First-principles data

- Zn2CdMgSe4 [I-42m]: BLYP average volume per atom 26.8 Å3/atom
- Pb2HgSeS2 [C2/c]: GGA-PBEsol average volume per atom 25.3 Å3/atom
- Rh3Hf2Y [P4/mmm]: BEEF-vdW average volume per atom 18.6 Å3/atom
- W3MoS3Se5 [P3m1]: r²SCAN+D3(BJ) average volume per atom 19.5 Å3/atom
- BaCuSn2 [R-3m]: r²SCAN average volume per atom 28.1 Å3/atom
- Sc2YLa5O12 [P1]: GGA-PBEsol average volume per atom 15.7 Å3/atom
- AlIn3P3As [Cm]: PET-OMat-S+D3(BJ) (machine-learned potential) average volume per atom 24.7 Å3/atom
- Ni3Co [C2/m]: r²SCAN average volume per atom 10.5 Å3/atom
- gallium(III) nitride [R3m], +0.8% (0001) biaxial strain: GGA-PBEsol average volume per atom 11.5 Å3/atom; vs experiment: unstrained GaN (P63mc): volume = 11.52 Å³/atom (diffraction)
- SeS2 [C2], +1.5% uniaxial strain along [010]: MACE-MPA-0+D3(BJ) (machine-learned potential) (remark: doubtful: it relaxed to a cell whose proportions differ from the given one's by over 8%) average volume per atom 27.5 Å3/atom
- SiGe [P-3m1]: GFN1-xTB (tight binding) average volume per atom 23.1 Å3/atom
- Ga3InP3As [P3m1]: LDA average volume per atom 21.6 Å3/atom
- Sn2Cu [I4/mcm]: r²SCAN+SOC average volume per atom 20.8 Å3/atom
- IrCdRbBr4Cl2 [C2], +3.6% (100) biaxial strain: GGA-PBEsol average volume per atom 33.0 Å3/atom
- AlNiTa [Imma]: optPBE-vdW average volume per atom 14.2 Å3/atom
- chalcostibite copper antimony disulphide, at 2 gigapascals: r²SCAN average volume per atom 20.2 Å3/atom; vs experiment: CuSbS2 (Pnma) at ambient pressure: volume = 20.69 Å³/atom (diffraction)